Calculated properties

PbFCl (P63/mmc), +1% uniaxial strain along [0001]
functional: SCAN
volume: 20.6 Å3/atom
experiment: unstrained PbFCl (P4/nmm): volume 20.32 Å³/atom (diffraction)

anatase titanium dioxide (I4₁/amd), uniaxial strain ∥ [001]: -1.5%
functional: rev-vdW-DF2
volume: 11.5 Å3/atom
experiment: unstrained TiO2 (I41/amd): volume 12.01 Å³/atom (diffraction)

14H-silicon carbide, -0.8% equibiaxial strain in (0001)
functional: GFN1-xTB (tight binding)
volume: 11.1 Å3/atom
experiment: unstrained SiC (P3m1): volume 10.35 Å³/atom (diffraction)

hexagonal manganese phosphide (MnP) (P6₃/mmc)
functional: MACE-MPA-0 (machine-learned potential)
remark: not the ground state; doubtful: it relaxed to a cell whose proportions differ from the given one's by over 8%
volume: 11.3 Å3/atom
experiment: MnP (Pnma): volume 12.34 Å³/atom (diffraction)

monoclinic Cd₅Se₄Te (C2/m), at 0.5 GPa
functional: PBEsol
volume: 23.2 Å3/atom

LiInSe2 (P3m1)
functional: LDA
volume: 24.6 Å3/atom

rhombohedral Al₂PAs (R3m)
functional: PET-OMAD-S (machine-learned potential)
volume: 21.6 Å3/atom

silicon (Si)
functional: Tersoff (force field)
volume: 20.0 Å3/atom
experiment: volume 20.02 Å³/atom (298 K, diffraction)

tetragonal Zn₅S₄Se (I-4m2), +1.2% equibiaxial strain in (001)
functional: Stillinger-Weber (force field)
volume: 20.6 Å3/atom

trigonal AgCuCl₂ (P3m1), +3.6% equibiaxial strain in (0001)
functional: PBE
volume: 24.2 Å3/atom

Pd3Co5Si8 (Cm)
functional: MACE-MPA-0 (machine-learned potential)
volume: 12.8 Å3/atom

Ni4GePt (P-6m2)
functional: SevenNet-l3i5 (machine-learned potential)
volume: 12.3 Å3/atom

trigonal InGa₃S₄ (P3m1)
functional: PBE+D3
volume: 23.1 Å3/atom

rhombohedral Ca₃SiGe₅ (R3), -0.8% equibiaxial strain in (0001)
functional: PBE
volume: 23.2 Å3/atom

monoclinic AuCr₂GaO₄ (C2/m)
functional: SevenNet-0 (machine-learned potential)
remark: not the ground state
volume: 12.0 Å3/atom

Si2GeSn (P3m1), -1.2% biaxial strain in the (10-10) plane
functional: PET-MAD-S 1.6 (machine-learned potential)
volume: 23.9 Å3/atom

trigonal HfZr₂S₆ (P-3m1), -1.2% equibiaxial strain in (10-10)
functional: LDA
volume: 17.6 Å3/atom

SnHgSe2 (P4/mmm), at 1.5 GPa
functional: r²SCAN
volume: 24.7 Å3/atom

orthorhombic Cu₄CoNiSn₂ (Amm2), uniaxial strain ∥ [001]: +1.2%
functional: PBE
volume: 13.9 Å3/atom

orthorhombic ErEu₂Rh₂Ge₂ (Pbcm)
functional: PBE+U
volume: 22.5 Å3/atom

CsCl-type SbIn (Pm-3m)
functional: PBE
volume: 27.5 Å3/atom
experiment: SbIn (F-43m): volume 34.12 Å³/atom (diffraction)

orthorhombic lithium trisulfide (Li₂S₃) (Cmc2₁)
functional: PET-MAD-S 1.6 (machine-learned potential)
volume: 18.9 Å3/atom

orthorhombic ScPb₂TaO₆ (Pmm2), -2% equibiaxial strain in (001)
functional: PBEsol
volume: 13.3 Å3/atom

TaNb3S8 (P2/m), -1% biaxial strain in the (001) plane
functional: PBE+D3(BJ)
volume: 18.6 Å3/atom